DFT results

ordered SnS0.5Se0.5 in Pmm2, #25, -1% uniaxial deformation along [010] | PET-OMat-S (machine-learned potential) (remark: without LO-TO splitting) | top zone-centre optical mode: 134 cm-1
InSc2N3 in Immm, #71, -3.6% uniaxial deformation along [100] | DFT (r2SCAN) (remark: without LO-TO splitting) | top zone-centre optical mode: 594 cm-1
AlNbO4 in P21 | PBEsol+U (remark: doubtful) | hole effective mass (harmonic mean over directions): 2.464 m_0
ordered Zr0.5Ti0.5O2 in I-4m2, #119, -1.2% uniaxial deformation along [110] | DFT (PBEsol) | mean atomic volume: 12.7 Å³/atom
In3CuAs2Se2 in P-4m2, #115 | hybrid DFT (HSE06) | computed E_gap: 0.49 eV
scandium tantalate in P-4m2, #115, under 10 GPa pressure | LAK | computed E_gap: 3.32 eV
strontium selenogallate in Cccm, #66, +2.4% biaxial strain in (010), no Poisson relaxation | DFT (LDA) | conduction-band effective mass: 0.37 m_0
HgSO4 in F-43m | r2SCANh | computed E_gap: 3.00 eV; vs experiment: HgSO4 (Pmn21): band gap = 4.13 eV (298 K, UV-Vis-NIR transmittance)
TaSbV2O10 in P4, #75 | DFT (PBE) | conduction-band effective mass: 1.27 m_0
Nb3TiSi2C6 in P3m1, #156 | DFT (r2SCAN) | formation energy from the elements: -0.15 eV atom⁻¹
ordered Hf0.5Zr0.5 in P-6m2, #187 | SevenNet-l3i5 (machine-learned potential) | Debye temperature (elastic): 183.3 K
Ru2EuC2 in Fddd, #70 | PBE+U | formation energy from the elements: -0.01 eV atom⁻¹
wurtzite cadmium(II) sulfide in P6_3mc, #186 | SevenNet-l3i5+D3(BJ) (machine-learned potential) | mean atomic volume: 25.3 Å³/atom; vs experiment: volume = 25.12 Å³/atom (diffraction)
ReCr3 in P4/mmm, #123 | DFT (r2SCAN) | ρ_calc: 11.62 g/cm^3 | nearest-neighbor distance averaged over all atoms: 2.514 angstrom | unit cell dimension a: 4.101 angstrom | unit cell dimension c: 2.909 angstrom | average distance from the Cr site to its 8 nearest neighbors: 2.514 angstrom
In2Ga2AlN5 in C2221 | DFT (r2SCAN) (remark: doubtful: it includes the strain energy of another functional's geometry) | relative energy E_rel (reference: Imm2 ordering): -1.129 meV/atom
TlCsP2S6 in Imm2, #44 | DFT (PBEsol) | mean atomic volume: 26.8 Å³/atom